C7H8ClCuN3O2 (P-1): theory against experiment

### Volume
| source | value | notes |
|---|---|---|
| expt. | 10.04 Å³/atom | 193 K, diffraction |
| r2SCAN+rVV10 | 9.56 Å³/atom | calculated |